formula & symmetry & case & theory & remark & result & expt. \\
\hline
NbSeTe & P3m1 & neutral selenium vacancy defect (v_Se) (site 3 of 4), 36-atom supercell, elemental reference states & PET-OMAD-S (machine-learned potential) & doubtful: it includes the strain energy of another functional's geometry & formation energy 3.1 eV & - \\
Ta2AsP & P-6m2 & - & PBEsol & - & volume 16 Å³/atom & - \\
B2 PdMn & Pm-3m & - & PBE & - & computed band gap 0.0 eV & PdMn (P4/mmm): band gap = 0 eV (metallic, no gap) \\
α-MoSi2 & I4/mmm & neutral H interstitial, 27-atom cell & PBEsol & - & largest shift of a host atom 0.153 Å & - \\
NbW2 & Fmmm & (010)-oriented surface, film 9.1 angstroms in thickness & PBE & - & density of states within about 0.2 eV of the Fermi level 0.834 states/eV per atom & - \\
HfNbC2 & P-6m2 & (11-20)-oriented surface, film 9.6 angstroms in thickness & PBEsol & - & work function 3.7 eV & - \\
MgHg2Te3 & I-4m2 & (100)-oriented surface, film 9.2 angstroms in thickness & r2SCAN & - & computed band gap 1.3 eV & - \\
Al2Ni & P-3m1 & neutral hydrogen interstitial defect (H_i), 27-atom host supercell, Ni-rich regime & r2SCAN & doubtful: it includes the strain energy of another functional's geometry & formation energy 0.3 eV & - \\
RhPt & R-3m & - & PBEsol & - & density of states within about 0.2 eV of the Fermi level 1.660 states/eV per atom; mean Fermi velocity 4.329 10⁵ m/s & - \\
lead(II) chloride & - & 2D form & HSE06 & - & ionization energy 8.0 eV & - \\
AlGaNP & R3m & selenium dopant on a phosphorus site (Se_P), substitution level 1/7 & PBE & doubtful: it includes the strain energy of another functional's geometry & substitution energy -0.4 eV & - \\
WIrO4 & P21/c & (001) surface, 10.4 Å film & PBE & - & surface energy 0.7 J/m2 & - \\
ordered Na0.75Li0.25H & Pm-3m & - & GW (G₀W₀@PBE) & - & computed band gap 5.7 eV & - \\
YIrCoSi2 & I-4m2 & (100)-oriented surface, film 4.0 angstroms in thickness & PET-OMat-S (machine-learned potential) & - & surface energy 1.9 J/m2 & - \\
Ti2InN3 & P-3m1 & O substituting for N (next to 3 In and 3 Ti), 1 in 12 & PBEsol & - & substitution energy -2.2 eV & - \\
ordered Mg0.25Zn0.75O & Cm & (010)-oriented surface, film 4.9 angstroms in thickness & HSE06@PBE & - & computed band gap 3.6 eV & Mg0.25Zn0.75O (alloy, wurtzite, P63mc): band gap = 3.8 eV (film, 300 K, optical absorption) \\